monoclinic Al$_2$Ga$_2$Sr$_2$TeS$_7$ (Cm) (+2.4% uniaxial strain along [100]) was studied in r²SCAN, where its E(ε) − E(0) equals 2.068 meV per atom and its uniaxial tensile stress (negative in compression) equals 1.082 GPa.
tetragonal Al$_4$CN$_2$O (I$\bar{4}$2m) (at 3 GPa) was studied in optB88-vdW, where its theoretical band gap equals 2.07 eV.
Within GGA-PBEsol, TeSeO6 (R-3) (+1.2% uniaxial strain along [0001]) is found to have an E(ε) − E(0) of 1.064 meV per atom and a uniaxial tensile stress (negative in compression) of 2.708 GPa.
tetragonal Al$_6$Co$_4$NbTa (I4/mmm) (+0.5% biaxial strain in the (100) plane) was studied in GGA-PBEsol (remark: without LO-TO splitting), where its ω$_{max}$(Γ) equals 390 cm⁻¹.
trigonal Mn$_2$SnS$_6$ (P$\bar{3}$m1) was studied in r2SCAN+rVV10, where its theoretical band gap equals 0.22 eV.
Within HISS, orthorhombic Al$_4$AgNiIr$_2$ (Cmmm) is found to have a cell volume per atom of 13.5 Å^3/atom.
Within HISS+SOC, tetragonal InIr$_2$Ti (P4/mmm) (on the lattice of ScIr2In) is found to have a DOS within ~0.2 eV of E$_F$ of 0.309 states/eV per atom and an average v$_F$ of 5.959 10⁵ m/s.
trigonal Ga$_3$InNSb$_3$ (P3m1) was studied in r²SCAN, where its DOS within ~0.2 eV of E$_F$ equals 0.196 states/eV per atom.
rhombohedral bismuth selenide (+2.4% uniaxial strain along [11-20], other dimensions held) was studied in HSE06+D3(BJ), where its lowest zone-centre optic mode frequency (negative when imaginary) equals 41.27 cm⁻¹.
Within PET-OMAD-S (machine-learned potential), orthorhombic Sn$_2$HfGeO$_8$ (Cmm2) is found to have a B$_0$ of 203 GPa.
Within GGA-PBEsol, rhombohedral Pd$_2$SrSb (R$\bar{3}$m) is found to have a heat of formation of -0.73 eV per atom.
Within GGA-PBEsol, hexagonal MoTi$_3$N$_4$ (P$\bar{6}$m2) is found to have a cell volume per atom of 9.6 Å^3/atom.
Within r²SCAN, tetragonal Lu$_2$Ba$_2$O$_5$ (P4/mmm) (+3% biaxial strain in the (001) plane) is found to have an E(ε) − E(0) of 22.82 meV per atom and a half-trace of the in-plane stress tensor (compression negative) of 6.910 GPa.
In the lab, Cu3PSe4 (Pmn21) shows a band gap of 1.35 eV (optical band gap). tetragonal Cu$_3$PSe$_4$ (copper selenophosphate) (I$\bar{4}$2m) was studied in r²SCAN, where its theoretical direct gap E$_g$,dir equals 0.281 eV.
tetragonal AlCo$_3$Ti$_2$ (P4/mmm) was studied in PET-OMat-S (machine-learned potential), where its isotropic shear modulus μ (Hill approximation) equals 76.86 GPa, its E$_{VRH}$ equals 198.7 GPa, its second-order elastic constant C$_{11}$ equals 243.2 GPa, its second-order elastic constant C$_{12}$ equals 119.0 GPa, its second-order elastic constant C$_{13}$ equals 115.9 GPa and its second-order elastic constant C$_{33}$ equals 250.4 GPa.
In experiments on CdIn2Te4 (I-4) at ambient pressure, the thermal conductivity is 1.2 W/(m K) (300 K). Within PET-MAD-S 1.6 (machine-learned potential), defect chalcopyrite CdIn2Te4 (I-4) (at 4 GPa) is found to have a lattice thermal conductivity (κ$_{xx}$ + κ$_{yy}$ + κ$_{zz}$)/3 at 300 K of 2.529 W/(m K), a lattice thermal conductivity κ$_⊥$ (normal to c) at 300 K of 2.607 W/(m K), a phonon thermal conductivity along the c-axis at 300 K of 2.375 W/(m K) and a direction-averaged lattice contribution to the thermal conductivity at 300 K with every element isotopically pure of 2.557 W/(m K).
Within HSE, cubic Ba (barium) (Im$\bar{3}$m) (-3% biaxial strain in the (001) plane) is found to have a DOS within ~0.2 eV of E$_F$ of 1.108 states/eV per atom, an average v$_F$ of 3.981 10⁵ m/s, an E(ε) − E(0) of 3.218 meV per atom and a half-trace of the in-plane stress tensor (compression negative) of -0.249 GPa.
Within r²SCAN, trigonal ordered Mg$_{0.5}$Zn$_{0.5}$S (P3m1) (at 2 GPa) is found to have a cell volume per atom of 20.5 Å^3/atom.
monoclinic Al$_3$Zr$_5$HfN$_3$ (Cm) was studied in r²SCAN, where its lowest zone-centre optic mode frequency (negative when imaginary) equals 98.67 cm⁻¹.
tetragonal InScYb$_2$O (P4/mmm) was studied in SevenNet-l3i5 (machine-learned potential), where its cell volume per atom equals 20.7 Å^3/atom.
rhombohedral BiAgLi$_2$Br$_6$ (R3) was studied in PET-MAD-S 1.6+D3(BJ) (machine-learned potential), where its second-order elastic constant C$_{44}$ equals 8.57 GPa, its Hill-averaged Poisson ratio equals 0.346, its v$_L$ (polycrystal) equals 2.752 km s⁻¹, its polycrystalline shear wave velocity equals 1.335 km s⁻¹ and its Debye characteristic temperature from elastic data equals 149.7 K.
Within r2SCAN+D3(BJ), monoclinic InSbS$_4$ (P2/m) (-0.5% uniaxial strain along [010]) (remark: without LO-TO splitting) is found to have an ω$_{max}$(Γ) of 345 cm⁻¹.
tetragonal Cu$_2$SrSiS$_4$ (I$\bar{4}$2m) (+3.6% biaxial strain in the (001) plane, other dimensions held) was studied in GGA-PBEsol (remark: doubtful), where its ε(0) equals 13.0.
Within GGA-PBEsol, tetragonal Ni$_4$Ru$_3$Co (P4/mmm) is found to have a polycrystalline shear wave velocity of 3.411 km s⁻¹ and a Debye characteristic temperature from elastic data of 501.3 K.